Simulation summary

compound & symmetry & expt. & functional & volume [Å³ per atom] \\
\hline
tetragonal MgIn2S4 (magnesium indium sulfide) & P4122, #91 & MgIn2S4 (Fd-3m): volume = 21.80 Å³/atom (diffraction) & r2SCAN meta-GGA & 22.3 \\